First-principles data

Compound, Space group, Method, Remark, Theoretical VBM–CBM gap [eV], experiment
ThInTlCl6, P-31c, r2SCAN+rVV10, -, 3.71, -
NpO2Cl, P2_1/m, HSE06, -, 2.89, -
Sr4SbAs2, I-42d, r2SCAN+rVV10, -, 0.00, -
AuMo2Ta3, P4/mmm, r2SCAN, -, 0.00, -
V2NpTl3S6, C2/m, HSE06, -, 1.05, -
Mn2BiTlO6, R3, HSE06, -, 0.76, -
Lu2S2BrCl, Pmm2, HSE06, -, 3.83, -
VRa2Br6, P2_1/c, HSE06, -, 4.15, -
HoPS4, I4_1/acd, HSE06, 4f levels left out, 3.20, -
CsNa2SbCl6, R3, HSE06, -, 4.47, -
ZnCd2Se3, Imm2, HSE06, -, 1.71, "ZnCd2Se3 (alloy, P63mc): band gap 1.99 eV (295 K, photoluminescence)"
TiZr4Pb5O15, Cm, GW (G0W0@r2SCAN), -, 4.60, -
ScPt2Zn2, P21/m, r2SCAN, -, 0.00, -
C14H18N4O4, P21/c, HSE06, -, 4.88, -
Ta2NbMoS8, Pmm2, HSE06, -, 0.00, -
CdCa3Br6Cl2, C2/m, r2SCAN+rVV10, -, 3.79, -